Simulation summary

Crystal, Symmetry, Case, Theory, Remark, Result, experimental value
tetragonal BMgN2Na, I-4m2, -, HSE06 hybrid DFT, -, computed band gap 3.3 eV, -
orthorhombic AuLa, Pnma, -, "phonons alone in PBEsol, at 300 K", -, electron mean free path λ (300 K) 4.5 nm, -
NaTlCO3, C2/m, -, r²SCAN+rVV10, -, net spin moment 0.0 μ_B/atom, -
tetragonal AgF5Se, P4, -, HSE06 hybrid DFT, -, computed minimum direct energy gap 4.50 eV, -
NiAs-type PtSb, -, -, r²SCAN+rVV10, -, ΔEf -0.4 eV per atom, "formation enthalpy -105 kJ/mol, or -0.545 eV/atom (298.15 K, direct synthesis calorimetry)"
Ca3Ge3H2, Cmcm, -, r²SCAN+rVV10, -, ρ_calc 3.73 g/cm3; energy relative to competing phases 32 meV per atom; E_coh 3.57 eV per atom; electronic density of states at the Fermi level N(EF) 0.19 per eV per atom, -
Ca3Pd, Pnma, -, "r²SCAN, from the Fermi surface", -, average Drude plasma frequency 2.66 eV, -
orthorhombic Al3AsS3, Pmm2, "gap: HSE06, wavelength: 589, thickness: 500", r²SCAN with independent particles and HSE06's gap, -, polarization anisotropy of the absorption onset 0.91 eV; abs. coeff. (589 nm) 0.00 per μm; maximum theoretical power conversion efficiency (PCE) of a solar absorber layer 500 nm thick 1.5 %; high-frequency dielectric constant ε∞ in the independent-particle approximation 5.25; reciprocal dispersive power 18.2, -
HfPb9, P4/mmm, -, r²SCAN+rVV10, -, "maximum plasma frequency over all directions 6.69 eV; plasma frequency anisotropy (ωp,max − ωp,min) 2.63 eV", -
rhombohedral BeCl3Li3Te, R3m, -, HSE06 hybrid DFT, -, computed band gap 4.8 eV, -
triclinic CN2O4Pr2Si, P-1, -, "r²SCAN, of the electrons alone, at long wavelengths", -, birefringence magnitude 0.266; RI 1.945, -
orthorhombic Ba2PbPd2, Immm, -, r2SCAN meta-GGA, -, ρ_calc 8.01 g/cm3; energy relative to competing phases 67 meV per atom; E_coh 3.66 eV per atom; electronic density of states at the Fermi level N(EF) 0.54 per eV per atom, -
cubic AuPdSc2, Fm-3m, -, "r²SCAN, from the optical spectrum", -, "ωp,intra 6.21 eV", -
rhombohedral CCdNb2, R-3m, -, linear response in PBEsol, -, electron-phonon coupling parameter λel-ph 0.38, -
monoclinic Cl7Ga2I, C2, -, r²SCAN+rVV10, -, ρ_calc 2.89 g/cm3; energy relative to competing phases 25 meV per atom; E_coh 2.76 eV per atom, -
rhombohedral FOSm, -, -, r2SCAN meta-GGA, -, atomic volume 14 Å³ per atom, -
Na2CaCdAs2, Pmc21, -, HSE06 hybrid DFT, -, computed minimum direct energy gap 0.87 eV, -
tetragonal NaNdO2, I4_1/amd, -, HSE06 hybrid DFT, 4f levels left out, computed minimum direct energy gap 4.96 eV, -
Cd3Sb2Se6, I-43m, -, r²SCAN+rVV10, -, atomic volume 32 Å³ per atom, -
half-Heusler NiSiTi, -, -, r2SCAN meta-GGA, -, net spin moment 0.0 μ_B/atom, -
cubic ClGa3Ge3Na4O12, P-43n, -, r2SCAN meta-GGA, -, ΔEf -2.0 eV per atom, -
monoclinic HLaOSe, P2_1/m, -, HSE06 hybrid DFT, -, computed minimum direct energy gap 3.61 eV, -
tetragonal BaIn6Sb2, P4/mmm, -, r2SCAN meta-GGA, -, atomic volume 30 Å³ per atom, -
Ag3TeSe3Cl, R3m, -, r²SCAN+rVV10, -, ΔEf -0.2 eV per atom, -
Ba2(NO2)(OH)3, Amm2, -, HSE06+D3, -, ΔEf -1.7 eV per atom, -
orthorhombic GeHfTe4, Cmc2_1, -, "r²SCAN+D4, averaged at 300 K", -, mean hole effective mass mh* 0.47 m_e, -
NaIOF2, Cmcm, -, r2SCAN meta-GGA, -, ΔEf -1.6 eV per atom, -
monoclinic Ga3Na3S4, C2/m, "gap: HSE06, wavelength: 1550, thickness: 500", "r²SCAN with independent particles and HSE06's gap, where absorption reaches 1 per μm", "by direct transitions alone, 0.10 eV above the indirect gap", absorption onset (α = 1 μm⁻¹) 2.09 eV, -
monoclinic AsH2K, Cm, -, r²SCAN+rVV10, -, atomic volume 21 Å³ per atom, -
LiNH2, I-4, -, r²SCAN+D3, -, net spin moment 0.0 μ_B/atom, -
rhombohedral KLi3Nb4O12, R3, -, r²SCAN+rVV10, -, ΔEf -2.8 eV per atom, -
rhombohedral MoO3, R3c, -, DD-r²SCANH with spin-orbit coupling, -, offset of the lowest direct gap above the band gap computed with DD-r²SCANH 0.08 eV, -